First-principles data

| crystal | space group | system | functional | volume per atom [Å^3/atom] | measured |
|---|---|---|---|---|---|
| Al3AsSb2 | P3m1 | - | PET-MAD-S 1.6+D3(BJ) (machine-learned potential) | 26.9 | - |
| N3 Nb2 Ti1 | P-3m1, #164 | - | DFT-PBE | 10.4 | - |
| ordered Sn0.5Si1.5GeC | Pm, #6 | - | DFT (r2SCAN) | 15.6 | - |
| Sn2GePb5 | P3m1 | - | PET-OMat-S (machine-learned potential) | 39.2 | - |
| B1 YSe | - | - | DFT (r2SCAN) | 23.9 | volume = 23.76 Å³/atom (diffraction) |
| Hf2WMo3N6 | P3m1 | -1.5% biaxial strain in the (0001) plane | PET-OMAD-S (machine-learned potential) | 10.2 | - |
| MgZn3O4 | Pm | - | rigid-ion Morse (force field) | 11.7 | - |
| AlB2N3 | Fmm2 | at 1 GPa | r²SCAN+rVV10 | 9.8 | - |
| Ge2 N4 Si1 | Cc, #9 | -1.2% equibiaxial strain in (001) | DFT-PBEsol | 10.5 | - |
| ordered Rb0.5Na0.5HO | Pm, #6 | +2% equibiaxial strain in (001) | DFT-PBE | 17.8 | - |
| Bi1 O3 Ru1 | R3c, #161 | - | PET-OMAD-S (machine-learned potential) | 11.8 | - |
| C1 Cr1 N3 Ti3 | Cm, #8 | - | CHGNet 0.3.0 (machine-learned potential) | 9.4 | - |
| ordered Sr0.5Ca0.5Ni2As2 | C2/m, #12 | ε_[100] = +3%, uniaxial | SevenNet-0 (machine-learned potential) | 17.4 | - |
| Cr2 Cs1 F9 K2 | P-62c, #190 | - | PBE+U | 17.5 | - |
| rock-salt SiC | Fm-3m, #225 | - | DFT-PBE | 8.4 | SiC (R3m): volume = 10.35 Å³/atom (diffraction) |
| Ni3 Pd1 Si4 | Pm, #6 | ε_[001] = +1.2%, uniaxial | DFT (r2SCAN) | 12.7 | - |
| B2 Co1 Fe1 | P21/m, #11 | - | DFT-PBE | 7.9 | - |
| ordered GaP0.5As0.5 | P3m1, #156 | - | DFT-PBE | 22.4 | - |
| ordered Sn0.5Ge0.25Si0.25O2 | Cmm2, #35 | -3.6% equibiaxial strain in (010) | DFT-PBEsol | 9.7 | - |
| Ag1 Au2 Ni1 Sn4 | P2/m, #10 | - | DFT-PBEsol | 20.8 | - |
| Ru | - | -0.75% equibiaxial strain in (10-10) | DFT (LDA) | 12.9 | unstrained Ru (P63/mmc): volume = 13.55 Å³/atom (diffraction) |
| ordered Ag2Sb0.5As0.5 | P4mm, #99 | ε_[100] = -1.5%, uniaxial | PET-OMat-S (machine-learned potential) | 20.4 | - |
| B1 NaI | - | ε_[111] = -4.5%, uniaxial | DFT-PBEsol | 32.3 | unstrained NaI (Fm-3m): volume = 33.90 Å³/atom (diffraction) |
| In1 O6 Sc2 Y1 | R32, #155 | at 8 GPa | PET-OMat-S (machine-learned potential) | 12.1 | - |